First-principles data

[PET-OMAD-S (machine-learned potential)] Mo3TaTi2 (space group Cmmm), -1% uniaxial strain along [100]: energy relative to the unstrained structure = 0.354 meV per atom, uniaxial tensile stress (negative in compression) = -0.728 GPa
[HSE06] NaKSe (space group P4/nmm): theoretical band gap = 3.02 eV
[r2SCAN] Ga3In4P7 (space group R3m): mass per unit volume = 4.491 g cm⁻³, average nearest-neighbor distance ⟨dNN⟩ = 2.436 Å, unit-cell parameter a = 4.037 Å, unit-cell edge length c = 69.55 Å, avg. NN distance at the P site (4 neighbors) = 2.478 Å
[r2SCAN] Pb4AgAu (space group P4/mmm): electronic density of states near the Fermi level (within about 0.2 eV) = 0.578 states/eV per atom
[r2SCAN] CsCaIrH6 (space group F-43m) (remark: without LO-TO splitting): maximum zone-center phonon frequency (no LO-TO splitting) = 2017 cm⁻¹
[r2SCAN] GaFe2Mn (space group Fm-3m) (remark: not the ground state; doubtful; without LO-TO splitting): maximum zone-center phonon frequency (no LO-TO splitting) = 272 cm⁻¹
[LAK] TiMn2CdO6 (space group R3): theoretical band gap = 1.17 eV
[PBEsol] SnBaKRbI6 (space group R3): ⟨ε∞⟩ = 3.981, polarization-averaged long-wavelength refractive index = 1.995, birefringence (ne − no) = 0.001
[MACE-MPA-0 (machine-learned potential)] Ag2FeSiS4 (space group Fmm2): G_Hill = 15.20 GPa, Young's modulus (Voigt–Reuss–Hill average) = 42.08 GPa, frequency of the highest optical mode at Γ in the computed cell = 435.9 cm⁻¹, VRH Poisson's ratio = 0.384, longitudinal sound velocity vl (polycrystalline) = 4.378 km/s, transverse elastic wave velocity in the polycrystal = 1.903 km/s
[PBEsol] Au3Sc2Ca (space group P4/mmm) (remark: doubtful; without LO-TO splitting): maximum zone-center phonon frequency (no LO-TO splitting) = 233 cm⁻¹
[HSE06] Zr4Mo4Al3Ga (space group Amm2), -1.2% biaxial strain in the (001) plane: electronic density of states near the Fermi level (within about 0.4 eV) = 0.415 states/eV per atom, average of the two in-plane principal stresses (tension taken as positive) = -3.767 GPa
[PBEsol] LaBa (space group P-3m1): single-crystal elastic constant C33 = 33.51 GPa, single-crystal elastic constant C44 = 5.25 GPa, Drude ħω_p (rms average over x, y and z) = 2.981 eV, free-carrier plasma energy in the ab plane = 2.959 eV, free-carrier plasma energy in the c direction = 3.026 eV, ⟨ρλ⟩ (orientational average) = 15.26 10⁻¹⁶ Ω m²
[LDA] CuHf2As4 (space group P-4m2): electronic density of states near the Fermi level (within about 0.2 eV) = 0.216 states/eV per atom
[HSE06+BSE] V2LuK3O8 (space group P-3m1) (remark: doubtful): binding energy of the lowest zero-momentum exciton = 2.405 eV, first bright exciton energy EX = 3.153 eV, refractive index at 589 nm including excitonic effects = 1.877
[HSE06] CdCu2GeSe2Te2 (space group Fmm2): mean atomic volume = 26.1 Å^3/atom
[PBEsol] NaMgBi (space group F-43m) (remark: without LO-TO splitting): maximum zone-center phonon frequency (no LO-TO splitting) = 189 cm⁻¹
[revTPSS] CdKRbO2 (space group I4mm) (remark: doubtful: it includes the strain energy of another functional's geometry): formation energy per atom = -1.03 eV per atom
[PBEsol] antifluorite Mg2Si, -1% biaxial strain in the (001) plane: mean atomic volume = 20.8 Å^3/atom [expt.: unstrained Mg2Si (Fm-3m): volume 21.34 Å³/atom (diffraction)]
[optPBE-vdW] K (space group Im-3m), +2% biaxial strain in the (001) plane, other dimensions held: electronic density of states near the Fermi level (within about 0.2 eV) = 0.756 states/eV per atom, average Fermi velocity = 8.229 10⁵ m/s, Drude ħω_p (rms average over x, y and z) = 4.160 eV, free-carrier plasma energy in the ab plane = 4.163 eV, free-carrier plasma energy in the c direction = 4.153 eV, ⟨ρλ⟩ (orientational average) = 22.41 10⁻¹⁶ Ω m² [expt.: unstrained K (Im-3m): plasma energy 3.9 eV; unstrained K (bcc, Im-3m): plasma energy 3.72 eV (optical)]
[HSE06] Na2H2S (space group C2/c): theoretical minimum direct band gap = 4.858 eV
[PBEsol] Nb4Ti2CN5 (space group P3m1): electronic density of states near the Fermi level (within about 0.4 eV) = 0.464 states/eV per atom, spin polarization near the Fermi level = 4.81 %, largest on-site spin moment = 0.259 μ_B
[PBEsol] Ir7Fe (space group Fm-3m), at 5 GPa (remark: not the ground state; without LO-TO splitting): maximum zone-center phonon frequency (no LO-TO splitting) = 221 cm⁻¹
[PBEsol] PbReF6 (space group R-3): unit-cell parameter a = 5.725 Å, unit-cell edge length c = 15.38 Å, mass per unit volume = 5.790 g cm⁻³, average nearest-neighbor distance ⟨dNN⟩ = 2.019 Å
[r2SCAN] AlIn2As2Sb (space group Imm2): electron effective mass = 0.04 m₀